First-principles data

Experiment gives ZrTe3 (P21/m) a volume of 28.95 Å³/atom (293 K, diffraction). At the r2SCAN+rVV10 level, ZrTe3 (zirconium tritelluride) (space group P21/m) shows a cell volume per atom of 30 A^3/atom.

According to r2SCAN+rVV10, La2P (space group Fm-3m) has a cell volume per atom of 29 A^3/atom.

According to r2SCAN meta-GGA, ThIr3Si2 (space group Imma) has a cell volume per atom of 16 A^3/atom.

At the r2SCAN meta-GGA level, Rh3In3Sn4 (space group Im-3m) shows a cell volume per atom of 21 A^3/atom.

At the r2SCAN+rVV10 level, TlLuS2 (space group R-3m) shows a cell volume per atom of 25 A^3/atom.

According to r2SCAN meta-GGA, PdP2 (space group Pa-3) has a cell volume per atom of 16 A^3/atom.

At the r2SCAN meta-GGA level, MAX-phase Mo2GaC shows a cell volume per atom of 13 A^3/atom.

At the r2SCAN meta-GGA level, Gd2Ni2Pb (space group Cmmm) shows a cell volume per atom of 21 A^3/atom.

According to r2SCAN meta-GGA, Fe2Al (space group P-3m1) has a cell volume per atom of 12 A^3/atom.

Experimentally, GaO(OH) (Pnma) has a volume of 8.22 Å³/atom (293 K, diffraction). According to r2SCAN meta-GGA, GaO(OH) (gallium oxyhydroxide) (space group P21/c) has a cell volume per atom of 8 A^3/atom.

At the r2SCAN+rVV10 level, Ba2AsI (space group R-3m) shows a cell volume per atom of 41 A^3/atom.

At the r2SCAN+rVV10 level, Ag2ZnSnS4 (space group I-4) shows a cell volume per atom of 23 A^3/atom.

According to r2SCAN meta-GGA, MgPdAg4Zn4 (space group R-3m) has a cell volume per atom of 16 A^3/atom.

According to r2SCAN meta-GGA, Cu3I2Br (space group Imm2) has a cell volume per atom of 26 A^3/atom.

According to r2SCAN+rVV10, Li4Re4O7SF16 (space group Pm) has a cell volume per atom of 12 A^3/atom.

According to r2SCAN meta-GGA, Cs3TlV2O6F2 (space group P-3m1) has a cell volume per atom of 21 A^3/atom.